[PET-OMAD-S (machine-learned potential)] cubic LiRuIn2 [Fm-3m]: polycrystalline longitudinal sound velocity = 4.374 km s⁻¹, polycrystalline shear wave velocity = 2.260 km s⁻¹, Debye temperature from elastic constants = 295.3 K
[PET-OMAD-S (machine-learned potential)] Ti3CdC [Pm-3m]: polycrystalline longitudinal sound velocity = 6.697 km s⁻¹, polycrystalline shear wave velocity = 3.930 km s⁻¹, Debye temperature from elastic constants = 529.7 K
[DFT-PBE] face-centered cubic Zr: polycrystalline longitudinal sound velocity = 4.538 km s⁻¹, polycrystalline shear wave velocity = 2.248 km s⁻¹, Debye temperature from elastic constants = 263.4 K [experiment: Zr (P63/mmc): transverse speed of sound = 2.361 km/s (polycrystal, ultrasonic interferometry); Zr (hexagonal, P63/mmc): longitudinal speed of sound = 4650 m/s (298 K); Zr (phase not stated): Debye temperature = 290 K (calorimetric, from low-temperature specific heat, critically selected value)]
[DFT-PBEsol] monoclinic MgZn3Se4 [Cm]: polycrystalline longitudinal sound velocity = 4.348 km s⁻¹, polycrystalline shear wave velocity = 2.190 km s⁻¹, Debye temperature from elastic constants = 255.9 K